crystal	space group	system	method	remark	result	observed
monoclinic SrSnSb2O8	#12	-	GGA-PBEsol	doubtful	hole effective mass (harmonic mean over directions) 2.690 m_e	-
rhombohedral Mg4PdPt2	#166	-	r²SCAN	-	mean atomic volume 17.5 Å^3/atom	-
Hf3TaAl2C2	P-3m1	P-3m1 order with 17% unlike pairs	DFT-LDA	doubtful: it includes the strain energy of another functional's geometry	total-energy difference E − E(ordered P3m1) 0.219 meV/atom	-
monoclinic C6H5NO3	#11	at 2 GPa	rVV10	-	electron effective mass m* 1.84 m_e	-
C2Br3N	P21/c	at 1.5 GPa	r²SCAN+D3(BJ)	-	electron effective mass m* 2.07 m_e	-
trigonal HfPtS4	#164	-	rev-vdW-DF2	-	mean atomic volume 20.2 Å^3/atom	-
orthorhombic ordered Ti2PdSi1.5Ge0.5	#38	-	HSE	-	theoretical band-gap energy 0.00 eV	-
trigonal PbGeSi	#164	+2.4% biaxial strain in the (0001) plane	GGA-PBEsol	-	mean atomic volume 26.5 Å^3/atom	-
Ag13In3	Amm2	-	BEEF-vdW	-	mean density of states in a window of roughly ±0.4 eV centred on EF 0.309 states/eV per atom	-
In2BN3	P3m1	-	PET-OMat-S (machine-learned potential)	without LO-TO splitting	highest phonon wavenumber at q = 0 (without LO–TO splitting) 1201 cm⁻¹	-
SnSi5	R32	-	GGA-PBEsol	-	C33 184.3 GPa; C44 39.12 GPa; VRH Poisson's ratio 0.239; Vickers hardness (empirical model) 7.680 GPa; longitudinal sound speed in the polycrystalline material 6.742 km s⁻¹; isotropic aggregate VS 3.947 km s⁻¹	-
rhombohedral IrTeBr	#160	-	rVV10	-	hole effective mass (harmonic mean over directions) 1.090 m_e	-
tetragonal Cs2FeBrF6	#139	+2.4% uniaxial strain along [110]	DFT-LDA	-	magnetic moment per atom 0.50 μB/atom	-
trigonal SrTa2O6	#162	-1.2% biaxial strain in the (10-10) plane	r²SCANh	-	theoretical lowest direct band-gap energy E_dir 5.833 eV	unstrained SrTa2O6 (orthorhombic, Pnma): band gap 4.4 eV
orthorhombic ordered Sr0.5Ca1.5IrAgN	#65	-	r²SCAN+SOC	-	mean atomic volume 20.0 Å^3/atom	-
trigonal CsCrS2O8	#147	-	HSE	doubtful	hole effective mass (harmonic mean over directions) 5.641 m_e	-
tetragonal Pd2CuIn	#123	-1% biaxial strain in the (110) plane	HSE	-	mean density of states in a window of roughly ±0.2 eV centred on EF 0.167 states/eV per atom; average electron speed at the Fermi level 6.967 10⁵ m/s	-
In3Al2N4As	Imm2	-0.8% biaxial strain in the (001) plane	r²SCAN	-	a-axis length 3.398 Å; lattice parameter b 3.551 Å; lattice parameter c 25.39 Å; mass density 5.739 g/cm3; avg. NN distance rNN 2.073 Å; min. In–1NN distance 2.153 Å	-
orthorhombic AgAlTe2	#33	-	r²SCAN	-	mean atomic volume 30.8 Å^3/atom	AgAlTe2 (I-42d): volume 29.31 Å³/atom (diffraction)
tetragonal FeCo3Al2	#123	+1% uniaxial strain along [001], other dimensions held	r²SCAN	-	magnetic moment per atom 0.87 μB/atom	-
Ni3Cu4	R3m	-	EAM (force field)	-	C44 57.88 GPa; VRH Poisson's ratio 0.289; longitudinal sound speed in the polycrystalline material 5.080 km s⁻¹; isotropic aggregate VS 2.766 km s⁻¹; θD from the mean sound velocity 408.0 K	-
tetragonal BaCuTe2	#129	+1% biaxial strain in the (001) plane, other dimensions held	v2-sregTM	-	mean density of states in a window of roughly ±0.2 eV centred on EF 0.253 states/eV per atom	-
Ti2Co3Ni2Al3	P4mm	at 2 GPa	GGA-PBEsol	-	magnetic moment per atom 0.03 μB/atom	-
tetragonal FeCo2PtN	#123	+2% biaxial strain in the (001) plane	HSE	-	theoretical band-gap energy 0.00 eV	-
monoclinic HfWO5	#12	+0.5% uniaxial strain along [001]	r²SCAN	-	distance from O to its farthest first-shell neighbor 2.258 Å; average lateral strain -0.207 %	-
Co2Ni3Pt3Al4	Pm	at 5 GPa	r²SCAN	-	distance from Pt to its farthest first-shell neighbor 2.761 Å; ΔV/V -2.609 %	-
rhombohedral ordered Mg0.5Zn0.5HfPt2	#166	-1.2% uniaxial strain along [0001]	MACE-MPA-0 (machine-learned potential)	-	mean atomic volume 16.8 Å^3/atom	-
TiMoReS6	Cm	-	rev-vdW-DF2	-	mean density of states in a window of roughly ±0.2 eV centred on EF 0.208 states/eV per atom	-
trigonal WMo2S2Se2Te2	#156	-3% biaxial strain in the (0001) plane	PET-OMat-S+D3(BJ) (machine-learned potential)	-	mean atomic volume 19.9 Å^3/atom	-
cubic FeNbF6	#225	spins alternating (311) planes	MS0	doubtful: it includes the strain energy of another functional's geometry	E − EFM (reference started ferromagnetic) 256.2 meV per Fe atom	-
rhombohedral Lu2O3	#167	-	HSE	-	electron effective mass m* 0.39 m_e	-
tetragonal CoAu5	#123	-0.75% biaxial strain in the (001) plane	MACE-MPA-0 (machine-learned potential)	-	mean atomic volume 16.9 Å^3/atom	-